DFT results

Q: What does DFT (r2SCAN) give for Zr3O2 in Pmn21?
A: The formation energy from the elements is -2.3 eV atom⁻¹.

Q: What does r2SCAN+rVV10 give for Mo$_5$P$_3$ in Pmmn?
A: The formation energy from the elements is -0.5 eV atom⁻¹.

Q: What does r2SCAN+rVV10 give for YNi$_4$PSe$_4$ in P3?
A: The density is 5.87 g cm⁻³, the decomposition energy (negative if stable) is 56 meV atom⁻¹, the E$_{coh}$ per atom is 4.65 eV atom⁻¹ and the total DOS at the Fermi energy is 0.43 per eV per atom.

Q: What does r2SCAN+U give for NiUO$_4$ in I4$_1$md?
A: The shear modulus is 49 GPa and the Young's modulus E is 131 GPa.

Q: What does r2SCAN+rVV10 give for SnC in P-1?
A: The formation energy from the elements is 0.1 eV atom⁻¹.

When AgScO2 (R-3m) is measured, the optical gap is 3.8 eV (powder, diffuse reflectance).
Task: estimate the hybrid DFT (HSE06) result for AgScO$_2$ in R$\bar{3}$m.
Answer: calculated energy band gap 2.8 eV

Task: estimate the r2SCAN+rVV10 result for Ga2SiTe5 in C2.
Answer: volume 32 Å³ per atom

Task: estimate the DFT (r2SCAN) result for Ti3Pt4Sb4 in I-42m.
Answer: magnetic moment per atom 0.0 μ_B/atom

Q: What does DFT-PBEsol give for MoMn$_5$C$_3$ in Cm?
A: The formation energy from the elements is -0.1 eV atom⁻¹.

Task: estimate the r2SCAN+U result for Sr$_2$CoPdO$_4$ in I4/mmm.
Answer: calculated energy band gap 1.1 eV

Q: What does DFT (r2SCAN) give for Sr$_2$FeRuO$_6$ in P1?
A: The volume is 12 Å³ per atom.

Task: estimate the DFT (r2SCAN) result for Ag$_2$HfTiO$_5$ in P$\bar{1}$.
Answer: calculated energy band gap 2.0 eV

Task: estimate the DFT (r2SCAN) result for SrZr(BO$_3$)$_2$ in P6$_3$/m.
Answer: density 3.99 g cm⁻³, decomposition energy (negative if stable) 6 meV atom⁻¹ and E$_{coh}$ per atom 6.83 eV atom⁻¹

Q: What does r2SCAN+rVV10 give for Y2C3Sb in Pc?
A: The magnetic moment per atom is 0.0 μ_B/atom.

Task: estimate the DFT (r2SCAN) result for BaFeSn in P4/nmm.
Answer: density 5.83 g cm⁻³, decomposition energy (negative if stable) 331 meV atom⁻¹, E$_{coh}$ per atom 3.55 eV atom⁻¹ and total DOS at the Fermi energy 0.17 per eV per atom

Q: What does r2SCAN+rVV10 give for ordered Bi$_2$Te$_{0.5}$S$_{2.5}$ in P$\bar{3}$m1?
A: The volume is 28 Å³ per atom.